Simulation summary

| Formula | Symmetry | Case | Method | Remark | Result | observed |
|---|---|---|---|---|---|---|
| ScCuCd2 | I4/mmm, tetragonal | - | r²SCAN | - | bulk modulus K 78 GPa | - |
| GdPb3 | Pm-3m, cubic | - | r²SCAN | - | G 12 GPa; E 33 GPa | - |
| B2 TiFe(210) slab | - | spin-restricted | r²SCAN | - | surface energy γ 3.21 J m-2 | - |
| VMo2O6 | P42/mnm, tetragonal | - | r²SCAN | - | mean atomic volume 10.6 Å³ per atom | - |
| SrPbGeO4 | P212121 | - | an independent-particle absorption spectrum (r2SCAN, shifted to HSE06's gap) | - | theoretical absorption onset offset E_onset − E_g 0.05 eV; birefringence at 589 nm 0.019; RI at 589 nm 2.01 | - |
| SrCaPb | Pnma, orthorhombic | - | phonons at Γ and the response to a field (r2SCAN) | - | static dielectric constant used in AMSET 24.1; effective energy of the polar optical phonons 14 meV | - |
| BaInAlTe4 | P4/nbm, tetragonal | - | r²SCAN | - | density 4.90 g cm⁻³; E_compound − E_competing phases 0 meV atom⁻¹; cohesion energy 3.48 eV atom⁻¹ | - |
| CaCu2O2 | I41/amd, tetragonal | - | PBE0 | - | total magnetic moment per atom 0.00 μ_B/atom | - |
| Ti3SnN | Pm-3m | - | r²SCAN | - | density 6.17 g cm⁻³; E_compound − E_competing phases 96 meV atom⁻¹; cohesion energy 5.40 eV atom⁻¹; density of states at the Fermi energy 0.74 per eV per atom | - |
| Ti2AlGe3(113) slab | Amm2, orthorhombic | - | r2SCAN+rVV10 | - | surface energy γ 1.60 J m-2 | - |
| silver thiophosphate | Pmn21, orthorhombic | - | r²SCAN | - | static relative permittivity 9.2 | - |
| BaBiSe3 | P212121, orthorhombic | - | HSE06 | - | theoretical electronic band gap 1.28 eV | band gap 0.9 eV (orthorhombic BaBiSe3 type, powder, 300 K, diffuse reflectance) |
| α-gadolinium pyrosilicate | - | - | r²SCAN | the magnetic order is undecided | maximum on-site magnetic moment 6.88 Bohr magnetons; magnetization 0.00 T; E(lowest non-FM order) − E(FM) -1 meV per magnetic atom | - |
| PdGe2 | Pnnm, orthorhombic | - | r2SCAN+rVV10 | - | G 49 GPa; E 129 GPa | - |
| delafossite CuInO2 | R-3m | - | HSE06 | - | theoretical smallest valence-to-conduction band separation at the same k-point 2.64 eV; theoretical fundamental gap including spin–orbit effects 1.68 eV | - |
| Fe5Cu4 | I4/mmm, tetragonal | - | r2SCAN+DMFT at 600 K with a fixed double counting | - | resistivity change with the assumed scattering rate scaled by 0.1 4 %; S²σ (paramagnetic, DMFT, T = 600 K) 0.4 μW/(cm K²); paramagnetic DMFT electronic thermal conductivity at 600 K 13.4 W m⁻¹ K⁻¹ | - |
| Sc2MoO6 | P42/mnm | - | DD-r2SCANH with spin-orbit coupling | - | theoretical electronic band gap 3.46 eV | - |
| Ni3PtAl4(001) slab | P4/mmm, tetragonal | spin-restricted | r²SCAN | - | electron work function 4.93 eV | - |
| Sr2TeF2 | I4/mmm, tetragonal | - | HSE06 | - | total magnetic moment per atom 0.00 μ_B/atom | - |
| PtSnO4 | Cmmm | temperature: 300 | HSE06 | - | κ_L along c at 300 K (HSE06, phonon BTE) 91.27 W m⁻¹ K⁻¹ | - |
| VW2MnB4 | Imm2, orthorhombic | - | r2SCAN, from the optical spectrum | - | plasma frequency of the Drude term 3.38 eV | - |
| CuBeGaSe3 | I-42d, tetragonal | temperature: 300 | r²SCAN | - | r2SCAN-BTE phonon thermal conductivity at 300 K, maximised over all directions 9.72 W m⁻¹ K⁻¹; mean κ_lat at 300 K with no phonon–isotope scattering (r2SCAN phonon BTE) 9.09 W m⁻¹ K⁻¹; 4ph scattering rate Γ_4ph normalised by the total rate for heat-carrying modes at 300 K (BTE with r2SCAN force constants) 9.2 %; κ-weighted median phonon MFP (r2SCAN, BTE, 300 K) 218.8 nm; phononic thermal conductivity κ_ph parallel to the crystallographic a axis at 300 K from the BTE at the r2SCAN level 9.72 W m⁻¹ K⁻¹; BTE-calculated b-direction phonon thermal conductivity κ_ph at 300 K in r2SCAN 9.72 W m⁻¹ K⁻¹ | - |
| YRh5(21-30) slab | P6/mmm, hexagonal | - | r²SCAN | - | electron work function 4.08 eV | - |
| LaGaBi2 | P6/mmm, hexagonal | - | r2SCAN, from the optical spectrum | - | plasma frequency of the Drude term 3.41 eV | - |